DFT results

1. LiPbTeF in P4/nmm, No. 129: SevenNet-l3i5 (machine-learned potential) volume 22.4 Å³ per atom
2. Mg<sub>5</sub>BeNiO<sub>8</sub> in Immm, No. 71: HSE06 hybrid DFT calculated smallest direct gap 3.557 eV
3. Ba3AsClBr2 in P4/mmm: DFT-LDA elastic constant C33 86.29 GPa, elastic constant C44 8.89 GPa, Poisson's ratio (Hill average) 0.286, longitudinal speed of sound in a polycrystal 3.652 km/s, transverse speed of sound in a polycrystal 1.998 km/s, elastic Debye temperature 198.4 K
4. C6HCl2N3O6 in C2: rVV10 lowest optical phonon at the zone centre (negative if imaginary) 50.73 cm⁻¹
5. CdSiAs2 in Amm2: DFT (PBEsol) density of states within about 0.4 eV of the Fermi level 0.264 states/eV per atom
6. TaAu2 in Cmmm: SevenNet-0 (machine-learned potential) shear modulus (Hill average) 36.13 GPa, Young's modulus (Hill average) 101.3 GPa, Poisson's ratio (Hill average) 0.402, longitudinal speed of sound in a polycrystal 3.518 km/s, transverse speed of sound in a polycrystal 1.425 km/s, elastic Debye temperature 183.7 K
7. WRu<sub>3</sub>CoSi<sub>5</sub> in P4mm, No. 99, under biaxial strain of +2.4% in the (001) plane: HSE06 hybrid DFT volume 12.6 Å³ per atom
8. α-cristobalite germanium dioxide in P4<sub>1</sub>2<sub>1</sub>2, No. 92: MACE-MPA-0 (machine-learned potential) volume 16.1 Å³ per atom [observed: GeO2 (P42/mnm): volume 9.22 Å³/atom (diffraction)]
9. CsKInBi in R3m, No. 160: DFT (PBEsol) volume 42.6 Å³ per atom
10. In3S in Imm2: PET-OMAD-S (machine-learned potential) volume 25.1 Å³ per atom
11. Ga8Si3GeO4 in C2: optPBE-vdW calculated band gap 0.00 eV
12. ordered Cd<sub>0.25</sub>Zn<sub>0.75</sub>S<sub>0.75</sub>Se<sub>0.25</sub> in Cm, No. 8: N12 lowest optical phonon at the zone centre (negative if imaginary) 56.73 cm⁻¹
13. C<sub>4</sub>H<sub>8</sub>N<sub>2</sub>O<sub>2</sub>Se in P-1, No. 2, under 4.5 GPa: PET-OMat-S+D3(BJ) (machine-learned potential) volume 8.0 Å³ per atom
14. C<sub>4</sub>H<sub>5</sub>N<sub>3</sub>O<sub>2</sub> in P1, No. 1, +2% strain along [010], no Poisson relaxation: SOGGA (remark: doubtful) mean electron effective mass 3.06 electron masses
15. InAl<sub>11</sub>O<sub>17</sub> in P6<sub>3</sub>/mmc, No. 194, under biaxial strain of +1% in the (10-10) plane: DD-PBE0 calculated band gap 6.02 eV
16. Y<sub>2</sub>CoIn<sub>8</sub> in P4/mmm, No. 123, with the lattice vectors of Sc<sub>2</sub>CoIn<sub>8</sub>: rVV10 density of states within about 0.4 eV of the Fermi level 0.403 states/eV per atom
17. ordered CsHgBrI<sub>1.5</sub>Cl<sub>0.5</sub> in Pm, No. 6, -0.8% uniaxial deformation along [001]: SevenNet-0 (machine-learned potential) (remark: doubtful: it relaxed to a cell whose proportions differ from the given one's by over 8%) energy relative to the unstrained cell 0.031 meV/atom, uniaxial stress, positive in tension -0.024 GPa
18. CsAg<sub>2</sub>Br<sub>3</sub> in Cmcm, No. 63: SevenNet-0 (machine-learned potential) shear modulus (Hill average) 3.63 GPa, Young's modulus (Hill average) 9.55 GPa, Poisson's ratio (Hill average) 0.316, longitudinal speed of sound in a polycrystal 1.768 km/s, transverse speed of sound in a polycrystal 0.917 km/s, elastic Debye temperature 91.12 K
19. NaLi<sub>2</sub>MoO<sub>4</sub> in I-4, No. 82: PBEsol+DMFT largest lasting moment of a d shell in the paramagnet 0.806 μB, largest instantaneous moment of a d shell 1.635 μB
20. BaAg<sub>2</sub>CuF<sub>8</sub> in I-4, No. 82, under 10 GPa: r2SCAN meta-GGA lattice constant a 5.808 Å, lattice constant c 8.814 Å, density 6.352 g/cm³, mean distance to the nearest neighbour 2.006 Å, shortest distance from F to its first shell of neighbours 1.892 Å, longest distance from F to its first shell of neighbours 1.928 Å
21. Fe<sub>6</sub>Ga<sub>2</sub>N in P4/mmm, No. 123, under biaxial strain of +2.4% in the (001) plane: DFT (PBEsol) net magnetic moment 1.04 μB per atom
22. BeCd<sub>4</sub>S<sub>5</sub> in I-4, No. 82, under biaxial strain of +0.75% in the (001) plane: r2SCAN meta-GGA mean electron effective mass 0.19 electron masses
23. SnSiAs2 in I-42d: mBEEF calculated band gap 0.00 eV
24. yavapaiite-type SrGeP<sub>2</sub>O<sub>8</sub> in C2/m, No. 12, under biaxial strain of -1.2% in the (001) plane: DFT (PBEsol) onset of strong absorption (10 per μm) 5.660 eV, reflectance at 589 nm 8.084 %, refractive index at 589 nm 1.795, extinction coefficient at 589 nm 0.000, refractive index at 193 nm 2.108, extinction coefficient at 193 nm 0.335
25. La2SnBr2 in R-3m: optPBE-vdW lowest optical phonon at the zone centre (negative if imaginary) 61.44 cm⁻¹
26. C<sub>22</sub>H<sub>14</sub>N<sub>2</sub>O<sub>2</sub>S in C2/c, No. 15, under biaxial strain of +0.8% in the (100) plane: r2SCAN+D4 calculated band gap 1.84 eV
27. TiRuO<sub>3</sub> in R3c, No. 161: PBEsol+U hole mass (harmonic mean over directions) 1.136 m_e
28. NbCr<sub>6</sub>Ge<sub>6</sub> in P6/mmm, No. 191: SOGGA density of states within about 0.4 eV of the Fermi level 0.944 states/eV per atom
29. LaAgSbF in P4/nmm, No. 129, -1% uniaxial deformation along [001]: MS-B86bl calculated band gap 0.00 eV
30. SrCu<sub>2</sub>O<sub>4</sub> in I4<sub>1</sub>/a, No. 88: SevenNet-0 (machine-learned potential) bulk modulus 107 GPa
31. wurtzite-stannite Cu<sub>2</sub>CdSiS<sub>4</sub>, under biaxial strain of +0.75% in the (010) plane: r2SCAN meta-GGA energy relative to the unstrained cell 0.832 meV/atom, mean in-plane stress, positive in tension 1.024 GPa
32. Fe7Al in I4/mmm, +3.6% biaxial strain in the (001) plane: PBEsol+DMFT largest lasting moment of a d shell in the paramagnet 2.163 μB, largest instantaneous moment of a d shell 2.521 μB